Q: What does PBEsol give for orthorhombic Co5 Cu1 Sn2 (space group No. 25)?
A: The energy of formation is 0.07 eV/atom.

Task: estimate the PBEsol result for rhombohedral ordered CdS0.6Se0.4 (space group No. 160).
Answer: energy of formation -0.59 eV/atom

Task: estimate the PBEsol result for NiCu (space group Cmmm).
Answer: energy of formation 0.07 eV/atom

Q: What does PBEsol give for Sr2SnRuO6 (space group I4/m) (remark: doubtful: it includes the strain energy of another functional's geometry)?
A: The energy of formation is -2.03 eV/atom.

Q: What does revTPSS give for trigonal Au1 Bi1 (space group No. 156) (remark: doubtful: it includes the strain energy of another functional's geometry)?
A: The energy of formation is 0.18 eV/atom.

Task: estimate the PBE result for orthorhombic La1 N1 O2 Zr1 (space group No. 51).
Answer: energy of formation -2.65 eV/atom

Q: What does r2SCAN give for monoclinic Nb1 Si4 Ti1 (space group No. 11)?
A: The energy of formation is -0.47 eV/atom.

Task: estimate the PBEsol result for tetragonal O6 Pb2 Sn1 Ti1 (space group No. 123).
Answer: energy of formation -1.92 eV/atom

Task: estimate the PBEsol result for monoclinic ordered Al0.5Ga0.5P0.75As0.25 (space group No. 6).
Answer: energy of formation -0.45 eV/atom

Task: estimate the MACE-MPA-0 (machine-learned potential) result for cubic Ag1 Al1 O3 (space group No. 221).
Answer: energy of formation 0.01 eV/atom

Task: estimate the PBE result for Mn4Co8Ga3Si (space group R-3m).
Answer: energy of formation -0.29 eV/atom

Task: estimate the MACE-MPA-0 (machine-learned potential) result for monoclinic ordered Sn0.5Ge0.25Si0.25O2 (space group No. 5).
Answer: energy of formation -1.93 eV/atom

Q: What does LAK give for Mn2Sb (space group P4/nmm) (spins ferromagnetic) (remark: doubtful: it includes the strain energy of another functional's geometry)?
A: The energy of formation is 0.18 eV/atom.
Measurements on Mn2Sb (P4/nmm) find a formation enthalpy of -27.6 kJ/mol (powder, 298 K, high-temperature direct synthesis calorimetry).

Task: estimate the PBE+D3(BJ) result for hexagonal Mo1 Se4 Ta1 (space group No. 187).
Answer: energy of formation -0.73 eV/atom

Task: estimate the PBEsol result for orthorhombic Ba1 Gd1 Si4 (space group No. 71).
Answer: energy of formation -0.45 eV/atom

Task: estimate the PBEsol result for trigonal Au1 Bi1 Ni1 Sn1 (space group No. 156).
Answer: energy of formation -0.15 eV/atom

Q: What does PBE give for orthorhombic ditantalum pentoxide (space group No. 55)?
A: The energy of formation is -2.78 eV/atom.
In the lab, Ta2O5 (phase not stated) shows a formation enthalpy of -3.0969 eV/atom (298 K).

Q: What does PBE give for cubic I6 K1 Pt1 Rb1 (space group No. 216) (remark: doubtful: it includes the strain energy of another functional's geometry)?
A: The energy of formation is -0.88 eV/atom.

Q: What does PBE give for monoclinic ordered PtSi0.25Ge0.75 (space group No. 6)?
A: The energy of formation is -0.51 eV/atom.

Q: What does PBE give for tetragonal Bi1 Ga2 La1 O6 (space group No. 121)?
A: The energy of formation is -2.01 eV/atom.

Task: estimate the PBE+D3 result for trigonal Hg3 Se1 Te5 Zn3 (space group No. 156) (remark: doubtful: it includes the strain energy of another functional's geometry).
Answer: energy of formation -0.23 eV/atom

Q: What does PBE+D3(BJ) give for monoclinic ordered MoVS3.5Se0.5 (space group No. 6)?
A: The energy of formation is -0.96 eV/atom.

Q: What does rev-vdW-DF2 give for rhombohedral Al1 As1 B1 Sb1 (space group No. 160)?
A: The energy of formation is 0.25 eV/atom.

Q: What does PBE give for trigonal C3 Si2 Ti1 (space group No. 156) (remark: doubtful: it includes the strain energy of another functional's geometry)?
A: The energy of formation is -0.13 eV/atom.